| Crystal | Space group | Case | expt. | Method | Remark | Result |
|---|---|---|---|---|---|---|
| Ga2Mo3O12 | Pbcn | - | - | r2SCAN+U+rVV10 | - | volume 16 Å³ per atom |
| SiSe2 | P-3m1 | - | - | QSGW | - | least direct gap by QSGW 2.45 eV |
| BaOs4Sb12 | Im-3 | - | - | r2SCAN, from the Fermi surface | - | mean plasma frequency 1.92 eV |
| delafossite CuAlO2 | R-3m | - | - | a photodiode's simulation (drift-diffusion, with HSE06's gap and AMSET on r2SCAN's bands) | - | bandwidth-efficiency product 0.00 GHz; quantum efficiency at 355 nm 0.00 % |
| In4AsP3 | Amm2 | - | - | r²SCAN | - | volume 26 Å³ per atom |
| CaY2Pd3Al3 | Amm2 | - | - | linear response in r2SCAN | - | electron-phonon coupling λ in r2SCAN 0.46 |
| Al4C2SeS | P3m1 | - | - | r²SCAN | - | volume 16 Å³ per atom |
| La₂NiP₂ | P6₃/mmc, hexagonal | - | - | r2SCAN, for the best-conducting or the mean polarisation | above a zero of ε1 at 0.53 eV that is too damped to count | energy of the lowest plasmon for the best-conducting or the mean polarisation 15.03 eV |
| cubic AgIn₅S₈ | - | element: Ag, at: L | - | r2SCAN, harmonic | - | root-mean-square displacement of Ag along one axis at 0 K by r2SCAN 0.0486 Å; root-mean-square displacement of Ag along one axis at 298 K by r2SCAN 0.138 Å |
| β-RuP₄ | - | - | - | HSE06 | - | lattice thermal conductivity along a at 300 K by the Boltzmann equation in HSE06 37.51 W/(m K); lattice thermal conductivity along b at 300 K by the Boltzmann equation in HSE06 36.98 W/(m K); lattice thermal conductivity along c at 300 K by the Boltzmann equation in HSE06 35.57 W/(m K); free path beyond which half of the heat is carried at 300 K by the Boltzmann equation in HSE06 164.0 nm; mean lattice thermal conductivity with one isotope of each element at 300 K by the Boltzmann equation in HSE06 38.29 W/(m K); share of the heat-carrying phonons' scattering that is by four-phonon collisions at 300 K by the Boltzmann equation in HSE06 1.4 % |
| Ti₂CuGe₄ | Cmcm, orthorhombic | (171) surface plane | - | r²SCAN | - | work function 4.6 eV |
| LiSiBO₄ | I4̄, tetragonal | - | - | HSE06 | - | static dielectric constant 6 |
| BaY2Te4 | Pnma | - | - | HSE06 | - | calculated least direct gap 1.41 eV |
| orthorhombic perovskite GdGaO₃ | - | - | - | HSE06 | - | calculated least direct gap 5.72 eV; calculated band gap with spin-orbit coupling 5.70 eV; density 8.14 g/cm³; energy above competing phases 39 meV/atom |
| Ba₁₂In₃O₄ | Im3̄, cubic | - | - | r2SCAN+rVV10 | - | ratio of the second-greatest to the greatest of the three principal plasma energies 1; share of sunlight that a flat surface absorbs 58 %; transmittance of daylight through a film 200 nm thick 0.00 %; plasmonic quality −ε1/ε2 at 555 nm 0.00; reflectance at 555 nm 39 %; contrast of the reflectance between polarisations at 555 nm 0 points |
| A15 Cr₃Si | - | (211) surface plane | - | r²SCAN | - | surface energy 2.3 J/m² |
| Sr₄Sn₃O₁₀ | I4/mmm, tetragonal | - | - | HSE06 | - | calculated band gap 3.7 eV |
| Ba2Ga6O11 | Pnnm | - | - | PBE0, of the electrons alone, at long wavelengths | - | birefringence 0.009; refractive index 1.816 |
| wurtzite LiBr | - | - | LiBr (cubic, Fm-3m): formation enthalpy = -350 kJ/mol | r²SCAN | - | formation energy -1.7 eV per atom |
| Na₃In₂Sn | P2₁/m, monoclinic | - | - | Ziman's formula (on r2SCAN's electron-phonon coupling, with PBEsol's spin-orbit correction) | - | rise of the phonon-limited resistivity with temperature at 300 K in r2SCAN, with any correction for spin-orbit coupling 0.343 % per K |
| ZnTe | - | - | band gap = 2.26 eV (298 K) | an optimally tuned hybrid with spin-orbit coupling | - | calculated band gap 2.4 eV |
| Ru2GeP | P21/c | - | - | r²SCAN | - | product of λ and the phonons' mean square energy in r2SCAN, with any correction for spin-orbit coupling 151 meV²; logarithmic mean energy of the phonons that couple in r2SCAN, with any correction for spin-orbit coupling 18.6 meV |
| defect chalcopyrite MnGa₂Se₄ | - | - | band gap = 2.67 eV (defective chalcopyrite, single crystal, 0 K, temperature-dependent optical absorption) | HSE06 | - | calculated band gap 2.7 eV |
| 1T-TiSe₂ | P3̄m1, trigonal | - | density = 5.26 g/cm³ (hexagonal) | vdW-DF3-opt2 | - | density 5.36 g/cm³; energy above competing phases -31 meV/atom; states at Fermi level 0.32 per eV per atom |
| Y2Bi | P4/nmm | - | - | r2SCAN+rVV10 | - | density 7.29 g/cm³; energy above competing phases 1 meV/atom; cohesive energy 4.53 eV/atom; states at Fermi level 0.61 per eV per atom |
| Mg₂GeO₄ | P3̄m1, trigonal | - | - | HSE06 | - | lattice thermal conductivity along a at 300 K by the Boltzmann equation in HSE06 4.19 W/(m K); lattice thermal conductivity along b at 300 K by the Boltzmann equation in HSE06 4.19 W/(m K); lattice thermal conductivity along c at 300 K by the Boltzmann equation in HSE06 8.73 W/(m K); free path beyond which half of the heat is carried at 300 K by the Boltzmann equation in HSE06 23.1 nm; mean lattice thermal conductivity with one isotope of each element at 300 K by the Boltzmann equation in HSE06 5.81 W/(m K); share of the heat-carrying phonons' scattering that is by four-phonon collisions at 300 K by the Boltzmann equation in HSE06 5.7 % |
| CePdIn₄ | Cmcm, orthorhombic | - | - | r²SCAN | - | volume 24 Å³ per atom |
| D8m Mo₅Si₃ | - | - | - | anisotropic Eliashberg theory in r2SCAN | - | superconducting temperature by anisotropic Eliashberg theory in r2SCAN, with any correction for spin-orbit coupling 1.5 K |
| HfO₂ | Pca2₁, orthorhombic | (111) surface plane | - | r2SCAN+rVV10 | may be polar | surface energy 1.9 J/m² |
| LiGeSbTe3 | P3m1 | - | - | r2SCAN+rVV10 | - | volume 28 Å³ per atom |
| ZnGaAlS4 | I-4 | - | - | HSE06 | - | calculated least direct gap 4.13 eV |
| Sc₃Pt₂In₃ | P6̄2m, hexagonal | - | - | r²SCAN | - | magnetic moment 0.0 μB per atom |